{"compound": "tetragonal Sr₂InVO₆", "space_group": "P4/mmm", "method": "r2SCAN meta-GGA", "density of states within about 0.2 eV of the Fermi energy [states/eV per atom]": 0.076}
{"compound": "Cu2GaN2I", "space_group": "I-4m2", "method": "WC", "density of states within about 0.2 eV of the Fermi energy [states/eV per atom]": 0.380}
{"compound": "monoclinic Sn₂C₃Si₃", "space_group": "Cm", "system": "+1.5% uniaxial strain along [001]", "method": "WC", "density of states within about 0.2 eV of the Fermi energy [states/eV per atom]": 0.160}
{"compound": "MgSc2V2Cd", "space_group": "Cmmm", "system": "+2.4% biaxial strain in the (001) plane, other dimensions held", "method": "GGA-PBE", "density of states within about 0.2 eV of the Fermi energy [states/eV per atom]": 0.708, "total energy per atom referenced to zero strain [meV per atom]": 8.683, "⟨σ_∥⟩ (tension positive) [GPa]": 2.928}
{"compound": "MnP-type PdGe", "method": "PBE+SOC", "remark": "doubtful: the k-mesh, or the interpolation on it, may be too coarse", "density of states within about 0.2 eV of the Fermi energy [states/eV per atom]": 0.262}
{"compound": "trigonal TaMoS₃Se", "space_group": "P3m1", "system": "-0.5% biaxial strain in the (0001) plane", "method": "DFT-LDA", "density of states within about 0.2 eV of the Fermi energy [states/eV per atom]": 0.417}
{"compound": "tetragonal MnFePtCo", "space_group": "P4mm", "method": "GGA-PBE", "density of states within about 0.2 eV of the Fermi energy [states/eV per atom]": 0.695, "largest single-site spin moment (m_max) [Bohr magnetons]": 3.533}
{"compound": "tetragonal NbSiAs", "space_group": "P4/nmm", "method": "GGA-PBEsol", "density of states within about 0.2 eV of the Fermi energy [states/eV per atom]": 0.197}
{"compound": "B2 FeCo", "space_group": "Pm3̄m", "method": "GGA-PBEsol", "density of states within about 0.2 eV of the Fermi energy [states/eV per atom]": 0.761, "Fermi velocity averaged over the Fermi surface [10⁵ m/s]": 3.691, "DOS spin polarization near E_F [%]": -58.29, "largest single-site spin moment (m_max) [Bohr magnetons]": 2.722, "observed": "ordered moment 2.8 μB (for Fe, ordered alloy, approximate, neutron diffraction and magnetization)"}
{"compound": "monoclinic PtPdNi₂Ge₄", "space_group": "Pm", "system": "+1.2% biaxial strain in the (001) plane", "method": "GGA-PBE", "density of states within about 0.2 eV of the Fermi energy [states/eV per atom]": 0.265}
{"compound": "tetragonal YPd₂Si₂", "space_group": "I4/mmm", "method": "DFT-LDA", "density of states within about 0.2 eV of the Fermi energy [states/eV per atom]": 0.496}
{"compound": "tetragonal CaMnPb₂", "space_group": "I4/mmm", "system": "on the lattice of SrMnPb2", "method": "GGA-PBE", "density of states within about 0.2 eV of the Fermi energy [states/eV per atom]": 0.796, "DOS spin polarization near E_F [%]": -17.87, "largest single-site spin moment (m_max) [Bohr magnetons]": 3.822}
{"compound": "CaCu2P2", "space_group": "I4/mmm", "method": "GGA-PBE", "density of states within about 0.2 eV of the Fermi energy [states/eV per atom]": 0.327}
{"compound": "trigonal Nb₂CN", "space_group": "P3m1", "system": "-2% uniaxial strain along [1-100]", "method": "GGA-PBE", "density of states within about 0.2 eV of the Fermi energy [states/eV per atom]": 0.668, "total energy per atom referenced to zero strain [meV per atom]": 1.101, "applied uniaxial stress (σ > 0 for tension) [GPa]": -1.825}
{"compound": "Sc3CoC4", "space_group": "Immm", "system": "+4.5% biaxial strain in the (001) plane, other dimensions held", "method": "GGA-PBEsol", "density of states within about 0.2 eV of the Fermi energy [states/eV per atom]": 0.451, "total energy per atom referenced to zero strain [meV per atom]": 58.25, "⟨σ_∥⟩ (tension positive) [GPa]": 17.38}
{"compound": "tetragonal IrAl₂", "space_group": "P4/mmm", "system": "+1% uniaxial strain along [110]", "method": "DFT-LDA", "density of states within about 0.2 eV of the Fermi energy [states/eV per atom]": 0.313, "Fermi velocity averaged over the Fermi surface [10⁵ m/s]": 8.641}
{"compound": "trigonal Sn₂GeC", "space_group": "P3m1", "method": "GGA-PBE", "remark": "doubtful", "density of states within about 0.2 eV of the Fermi energy [states/eV per atom]": 0.211}
{"compound": "CoRuSi2", "space_group": "P4mm", "system": "at 9 GPa", "method": "GGA-PBE", "density of states within about 0.2 eV of the Fermi energy [states/eV per atom]": 0.586, "Fermi velocity averaged over the Fermi surface [10⁵ m/s]": 2.823}
{"compound": "trigonal GePb₃C₃Sn", "space_group": "P3m1", "method": "r2SCAN meta-GGA", "density of states within about 0.2 eV of the Fermi energy [states/eV per atom]": 0.192}
{"compound": "Ti2TaNbRu4", "space_group": "P4/mmm", "system": "+2% uniaxial strain along [110]", "method": "WC", "remark": "doubtful", "density of states within about 0.2 eV of the Fermi energy [states/eV per atom]": 0.865}
{"compound": "WMoGeSi3", "space_group": "Amm2", "method": "WC", "remark": "doubtful", "density of states within about 0.2 eV of the Fermi energy [states/eV per atom]": 0.109}
{"compound": "CaF2-type CoSi₂", "method": "r2SCAN meta-GGA", "density of states within about 0.2 eV of the Fermi energy [states/eV per atom]": 0.321, "Fermi velocity averaged over the Fermi surface [10⁵ m/s]": 7.872, "temperature of fusion (T_fus) [K]": 1895, "observed": "melting point 1599 K"}
{"compound": "orthorhombic Ni₂GaSb", "space_group": "Pmn2₁", "method": "GGA-PBEsol", "density of states within about 0.2 eV of the Fermi energy [states/eV per atom]": 0.316}
{"compound": "tetragonal Fe₃Co₂Pd", "space_group": "P4/mmm", "system": "on the lattice of Fe3Co2Ni", "method": "GGA-PBEsol", "density of states within about 0.2 eV of the Fermi energy [states/eV per atom]": 1.048, "DOS spin polarization near E_F [%]": -71.96, "largest single-site spin moment (m_max) [Bohr magnetons]": 2.798}
{"compound": "orthorhombic TiWRu₃Ni₃", "space_group": "Pmm2", "system": "+4.5% biaxial strain in the (100) plane, other dimensions held", "method": "GGA-PBE", "density of states within about 0.2 eV of the Fermi energy [states/eV per atom]": 1.086, "total energy per atom referenced to zero strain [meV per atom]": 73.33, "⟨σ_∥⟩ (tension positive) [GPa]": 17.99}
{"compound": "HfWO4", "space_group": "Cmmm", "system": "-1.5% biaxial strain in the (001) plane", "method": "r2SCAN+rVV10", "density of states within about 0.2 eV of the Fermi energy [states/eV per atom]": 0.748}
{"compound": "orthorhombic CoPtSi₂", "space_group": "Pmm2", "method": "GGA-PBE", "remark": "doubtful", "density of states within about 0.2 eV of the Fermi energy [states/eV per atom]": 0.496}
{"compound": "C15 SrPd₂", "method": "PW91+SOC", "density of states within about 0.2 eV of the Fermi energy [states/eV per atom]": 0.451}
{"compound": "monoclinic Al₄SbN₃", "space_group": "Cm", "system": "on the lattice of Al4AsN3", "method": "WC", "density of states within about 0.2 eV of the Fermi energy [states/eV per atom]": 0.150}
{"compound": "Ru", "space_group": "Fm-3m", "method": "GGA-PBE", "density of states within about 0.2 eV of the Fermi energy [states/eV per atom]": 1.113, "energy with respect to the hexagonal close-packed structure [meV per atom]": 120.5}
{"compound": "hexagonal MnNiP", "space_group": "P6̄2m", "method": "r2SCAN meta-GGA", "density of states within about 0.2 eV of the Fermi energy [states/eV per atom]": 0.587, "DOS spin polarization near E_F [%]": -22.67, "largest single-site spin moment (m_max) [Bohr magnetons]": 3.113}
{"compound": "rhombohedral Hf₅AlSiC₃", "space_group": "R3m", "system": "-1% biaxial strain in the (0001) plane", "method": "GGA-PBEsol", "density of states within about 0.2 eV of the Fermi energy [states/eV per atom]": 0.313, "total energy per atom referenced to zero strain [meV per atom]": 3.819, "⟨σ_∥⟩ (tension positive) [GPa]": -3.748}